Simulation summary

When orthorhombic PtNi$_{2}$ (No. 71) (ε_[100] = -2%, uniaxial) is calculated with PBEsol, the lattice parameter a is 2.579 angstrom, the b is 3.602 angstrom, the unit-cell edge length c is 7.749 angstrom, the density ρ is 14.41 g cm⁻³, the mean nearest-neighbour distance is 2.541 angstrom and the smallest first-neighbour distance of platinum is 2.554 angstrom.
We ran PBEsol on monoclinic Ge$_{3}$Si$_{3}$N$_{8}$ (No. 6) (biaxial ε$_{∥}$ = +1.5%, (001) plane) and found that its largest Ge–ligand distance in the first coordination shell is 1.868 angstrom and its strain along the (001) plane normal is -1.162 %.
As measured, unstrained CsSnCl2Br (alloy, Pm-3m) has a band gap of 2.42 eV (diffuse reflectance). When tetragonal CsSnCl$_{2}$Br (No. 123) (biaxial ε$_{∥}$ = +2%, (001) plane) is calculated with WC, the theoretical smallest valence-to-conduction band gap at the same k-point is 0.680 eV.
We ran PBE on rhombohedral Ru$_{4}$Ge$_{3}$Pb (No. 146) and found that its volume per atom is 15.8 Å^3/atom.
Experiment gives ScF3 (Pm-3m) a volume of 16.15 Å³/atom (300 K, diffraction). We ran RPBE on trigonal ScF$_{3}$ (scandium trifluoride) (No. 164) and found that its volume per atom is 12.7 Å^3/atom.
We ran PBE on trigonal Ga$_{2}$AlSb$_{3}$ (No. 156) (remark: without LO-TO splitting) and found that its highest optical phonon frequency at Γ is 312 cm-1.
When Ta2MoCo9 (R-3m) (+1.6% uniaxial strain along [0001], other dimensions held) is calculated with PET-OMat-S (machine-learned potential), the E$_{strained}$ − E$_{unstrained}$ is 3.812 meV/atom and the axial stress under uniaxial loading (tensile positive) is 6.298 GPa.
When trigonal Co$_{2}$PdSi$_{6}$ (No. 164) is calculated with PET-OMat-S (machine-learned potential), the elastic stiffness constant C$_{44}$ is 55.30 GPa.
When monoclinic La$_{2}$ScTiO$_{6}$ (No. 6) (same cell size and shape as La$_{2}$LuScO$_{6}$) is calculated with PBE, the density of states within about 0.2 eV of the Fermi energy is 0.283 states/eV per atom, the spin polarisation near the Fermi level is 92.44 % and the largest atomic spin magnetic moment is 0.618 μ_B.
When InGaSb2 (P3m1) is calculated with PET-MAD-S 1.6 (machine-learned potential), the lowest optical-branch frequency at the BZ center (negative for an imaginary mode) is 40.40 cm-1.
We ran LDA on trigonal MoSSe (No. 156) (remark: doubtful: it includes the strain energy of another functional's geometry) and found that its ΔE relative to the P$\bar{6}$m2 ordered structure (35% unlike pairs) is -2.277 meV/atom.
When tetragonal SrPbSn$_{2}$O$_{6}$ (No. 123) is calculated with PBE, the ΔH$_{f}$ is -1.73 eV per atom.
When hexagonal GeSiO$_{4}$ (No. 186) (P = 20 GPa) is calculated with revPBE+D3(BJ), the volume per atom is 16.8 Å^3/atom.
When cubic Laves phase YCo2 (Fd-3m) is calculated with PBE, the density of states within about 0.2 eV of the Fermi energy is 1.145 states/eV per atom, the spin polarisation near the Fermi level is -66.90 % and the largest atomic spin magnetic moment is 1.165 μ_B.
We ran PBEsol on monoclinic Cu$_{2}$CeYSe$_{4}$ (No. 12) (remark: doubtful: the smearing may have much effect on the result) and found that its magnetic moment per atom is 0.12 Bohr magnetons per atom.
When orthorhombic ZrTaTi$_{2}$Si$_{4}$ (No. 65) is calculated with optB88-vdW, the density of states within about 0.2 eV of the Fermi energy is 0.566 states/eV per atom.